Computed values

According to DFT (r2SCAN), MnFe3As4 (manganese iron arsenide) (Pm) has a formation energy of -0.15 eV/atom.

At the hybrid DFT (HSE06) level, LiCdNp2O8 (lithium cadmium neptunium oxide) (C2/m) shows a sizes of the largest moments within atomic spheres (Np) of 0.89 μB.

At the DFT (r2SCAN) level, CrNi14Ir intermetallic (Amm2) shows a site moments (Cr) of 2.40 μB and a site moments (Ir) of 0.22 μB.

At the DFT (r2SCAN) level, ZrNb7 (R-3m) shows a nearest neighbours (Nb–Nb) of 2.80 Å and a nearest neighbours (Zr–Nb) of 2.89 Å.

At the r2SCAN+U level, SrMn6O11 (Cmc21) shows an electrons per atom (filled shells, Mn 3d) of 4.9, a band centre from the valence band top (filled shells, Mn 3d) of -4.38 eV, an electrons per atom (filled shells, O 2p) of 5.0 and a band centre from the valence band top (filled shells, O 2p) of -4.06 eV.

According to r2SCAN shifted to the HSE06 gap with spin–orbit coupling, IOPaTe (R3m) has a refractive index at long wavelengths of 3.62, an electronic permittivity of 13.1, a refractive index at 589 nm of 3.09, a birefringence at long wavelengths of 0.258, a birefringence at 589 nm of 0.408 and an onset of direct absorption at 1 per μm of 0.62 eV.

According to DFT (r2SCAN), NbPd6Cu (P4/mmm) has a mean Bader charge (Nb) of 1.56 e, a mean Bader charge (Pd) of -0.30 e and a mean Bader charge (Cu) of 0.27 e.

According to r2SCAN+rVV10, Na2Bi2US6 (sodium bismuth uranium sulfide) (C2/m) has an electron mass (at 8° from a) of 10 m_e, an electron mass (along b) of 14 m_e and an electron mass (at 8° from the normal to the ab plane) of 29 m_e.

According to r2SCAN+rVV10 shifted to the HSE06 gap, BBr3Rb (Pnnm) has a refractive index at long wavelengths of 1.81, an electronic permittivity of 3.28, a refractive index at 589 nm of 1.84, a birefringence at long wavelengths of 0.070, a birefringence at 589 nm of 0.076 and a Abbe number of 37.

According to DFT (r2SCAN), Cs3F8Po (I-42m) has a states at Fermi level with spin-orbit coupling of 0.04 per eV per atom.

At the DFT (r2SCAN) level, Sc2MgRh4Zn intermetallic (R-3m) shows a volume of 15.2 Å³/atom.

Measurements on BaAl2O4 (P63) find an optical gap of 6.5 eV (roughly, at 10 K, by ultraviolet excitation spectroscopy, on a powder). At the GW (G0W0 from r2SCAN) level, barium aluminate (BaAl2O4) (P6322) shows a calculated band gap of 6.73 eV.

At the DFT (r2SCAN) level, PtAu2Sn3 intermetallic (R-3c) shows an interband ε2 (3 eV) of 10 and an interband ε2 (5 eV) of 4.6.

According to r2SCAN+U, CdInNpBr6 (cadmium indium neptunium bromide) (P-31c) has a volume of 37.0 Å³/atom.

At the DFT (r2SCAN) level, La2ZnP4 (lanthanum zinc phosphide) (P-4m2) shows a nearest neighbours (Zn–P) of 2.41 Å, a nearest neighbours (P–P) of 2.72 Å and a nearest neighbours (La–P) of 2.98 Å.

According to r2SCAN+rVV10, Rb2Pt3Se4 (rubidium platinum selenide) (Fmmm) has an energy above hull of 15 meV/atom, a cohesive energy of 4.19 eV/atom, a density of 7.42 g/cm³ and a formation energy with spin-orbit coupling of -0.738 eV/atom.

According to DFT (r2SCAN), Hf3Ru3GeAs2 (P-62m) has a mean Bader charge (Hf) of 1.66 e, a mean Bader charge (Ru) of -0.73 e, a mean Bader charge (Ge) of -0.27 e and a mean Bader charge (As) of -1.27 e.

According to DFT (r2SCAN), Sr2Pt3InGe4 (strontium platinum indium germanide) (P-4m2) has an absorption of a small sphere in water (400 to 700 nm) of 22 μm²/μm³ and an absorption of a small sphere in water (700 to 1350 nm) of 7.2 μm²/μm³.

At the r2SCAN+rVV10 shifted to the HSE06 gap level, CsInNpCl6 (cesium indium neptunium chloride) (P312) shows a calculated onset above band gap of 0.02 eV, an onset of direct absorption at 10 per μm of 2.49 eV, a direct absorption at 589 nm of 0.00 per μm and an efficiency of an ideal solar cell 0.5 μm thick by direct absorption of 8.6 %.

According to r2SCAN with spin–orbit coupling, CaLi2O7P2 (R32) has a valence spin splitting of 8 meV and a conduction spin splitting of 0.00 meV.

According to DFT (r2SCAN), Sc2Pt2Ga3Si (scandium platinum gallium silicide) (Cm) has a mean Bader charge (Sc) of 1.60 e, a mean Bader charge (Pt) of -1.79 e, a mean Bader charge (Ga) of 0.06 e and a mean Bader charge (Si) of 0.20 e.

According to r2SCAN+rVV10, ordered USe0.5S1.5 (R-3m) has a site moments (Se) of -0.09 μB and a site moments (S) of -0.08 μB.

According to r2SCAN+U shifted to the HSE06 gap, MgCrSi2O6 (C2/c) has an onset of direct absorption at 1 per μm of 3.85 eV, a calculated onset above band gap of 0.23 eV, an onset of direct absorption at 10 per μm of 7.09 eV, a direct absorption at 589 nm of 0.00 per μm and an efficiency of an ideal solar cell 0.5 μm thick by direct absorption of 0.2 %.

According to DFT (r2SCAN), MnAlP (manganese aluminum phosphide) (Pnma) has a quadrupole coupling size (Al) of 3.20 MHz, a highest NQR line (Al) of 0.862 MHz, a field gradient Vzz (P) of -4.12 ×10²¹ V/m² and a field gradient's asymmetry (P) of 0.92.

According to hybrid DFT (HSE06), Rb2GeP2 (Ibam) has a calculated band gap of 1.92 eV.

At the r2SCAN+U+rVV10 shifted to the HSE06 gap level, Ag2HgMnCl6 (silver mercury manganese chloride) (R3) shows a calculated onset above band gap of 0.32 eV, an onset of direct absorption at 10 per μm of 3.40 eV, a direct absorption at 589 nm of 0.00 per μm and an efficiency of an ideal solar cell 0.5 μm thick by direct absorption of 6.9 %.

According to r2SCAN+rVV10 shifted to the HSE06 gap, Po4TaTl3 (I-43m) has a refractive index at long wavelengths of 3.37, an electronic permittivity of 11.4, a refractive index at 589 nm of 4.68, an onset of direct absorption at 1 per μm of 1.87 eV, a calculated onset above band gap of 0.31 eV and an onset of direct absorption at 10 per μm of 2.03 eV.

According to r2SCAN+U shifted to the HSE06 gap, Mn2VO6 (manganese vanadium oxide) (P42/mnm) has a refractive index at long wavelengths of 3.02, an electronic permittivity of 9.14, a refractive index at 589 nm of 2.78, a birefringence at long wavelengths of 0.013, a birefringence at 589 nm of 0.900 and an onset of direct absorption at 1 per μm of 1.69 eV.

According to DFT (r2SCAN), BaIO6Sc (P312) has a volume of 15.8 Å³/atom.

According to r2SCAN with spin–orbit coupling, Na2YScTe4 (sodium yttrium scandium telluride) (P2/m) has a valence spin splitting of 0.00 meV, a valence spin splitting coefficient α of 0.00 eV Å, a conduction spin splitting of 0.00 meV and a conduction spin splitting coefficient α of 0.00 eV Å.

According to DFT (r2SCAN), SrAu6In2Al2 intermetallic (C2/m) has an absorption of a small sphere in water (400 to 700 nm) of 16 μm²/μm³ and an absorption of a small sphere in water (700 to 1350 nm) of 3.4 μm²/μm³.

At the DFT (r2SCAN) level, the 119Sn Mössbauer spectrum of LaIrSn3 (I4mm) shows a mean isomer shift against CaSnO3 or SnO2 of 1.97 mm/s.